Formula, Symmetry, System, Functional, Result, experiment
B20 CoSi, P213, "(001) biaxial strain, ε = -0.5%", GFN1-xTB (tight binding), lowest zone-center optical phonon frequency (negative if imaginary) 166.8 cm^-1, -
tetragonal ordered MgS0.5Se0.5, P-4m2, -, PET-OMAD-S (machine-learned potential), lowest zone-center optical phonon frequency (negative if imaginary) 87.63 cm^-1, -
rhombohedral ordered Cd0.5Zn0.5Te, R3m, "-2.25% (0001) biaxial strain, out-of-plane dimension fixed", LDA, lowest zone-center optical phonon frequency (negative if imaginary) 30.24 cm^-1, -
AlPO4, I-4, "+2% biaxial strain in the (001) plane, other dimensions held", PBEsol, lowest zone-center optical phonon frequency (negative if imaginary) 100.1 cm^-1; mean clamped-ion dielectric constant 2.128; directionally averaged long-wavelength refractive index 1.459; birefringence n∥ − n⊥ relative to the optic axis 0.000, "unstrained AlPO4 (P3221): electronic permittivity 2.35 (along c, optical value quoted from Weber's handbook); unstrained AlPO4 (berlinite, P3121): refractive index 1.524 (mean of ordinary and extraordinary indices, wavelength not clearly stated)"
hexagonal GeNi3Pt3Si2, P-6, -, PET-OMat-S (machine-learned potential), lowest zone-center optical phonon frequency (negative if imaginary) 78.58 cm^-1, -
cubic AgCuPt2, Fm-3m, -, EAM (force field), lowest zone-center optical phonon frequency (negative if imaginary) 105.9 cm^-1, -
cubic perovskite AlO3Y, -, -, PBEsol, lowest zone-center optical phonon frequency (negative if imaginary) -80.09 cm^-1, -
C2CoN2S2, -, "two-dimensional crystal, uniaxial strain of +6% in the sheet plane, transverse to the shortest primitive vector", MACE-MPA-0 (machine-learned potential), lowest zone-center optical phonon frequency (negative if imaginary) 151.2 cm^-1, -
trigonal ordered In0.5Ga0.5As, P3m1, "(0001) biaxial strain, ε = +1.6%", MACE-MPA-0 (machine-learned potential), lowest zone-center optical phonon frequency (negative if imaginary) 39.98 cm^-1, -
monoclinic ordered AlAs0.875Sb0.125, Pm, -, GFN1-xTB (tight binding), lowest zone-center optical phonon frequency (negative if imaginary) -27.51 cm^-1, -
LiInO2, Cmmm, -, PBE, lowest zone-center optical phonon frequency (negative if imaginary) 59.15 cm^-1; mean clamped-ion dielectric constant 3.927, -
tetragonal ordered Si0.5Ge0.25Sn0.25, P-4m2, "(001) biaxial strain, ε = +2.4%", PET-OMat-S (machine-learned potential), lowest zone-center optical phonon frequency (negative if imaginary) 82.05 cm^-1, -
Sc3AlN4, P-43m, -0.75% uniaxial strain along [110], PBEsol, lowest zone-center optical phonon frequency (negative if imaginary) 218.3 cm^-1, -
tetragonal KNaSe, P4/nmm, -, PBEsol, lowest zone-center optical phonon frequency (negative if imaginary) 84.98 cm^-1; mean clamped-ion dielectric constant 3.666; directionally averaged long-wavelength refractive index 1.915; birefringence n∥ − n⊥ relative to the optic axis -0.001, -
orthorhombic C3NbTa2, Ima2, -, MACE-MPA-0 (machine-learned potential), lowest zone-center optical phonon frequency (negative if imaginary) 74.46 cm^-1, -
trigonal ordered In0.5Ga0.5Sb, P3m1, -, PET-MAD-S 1.6 (machine-learned potential), lowest zone-center optical phonon frequency (negative if imaginary) 41.23 cm^-1, -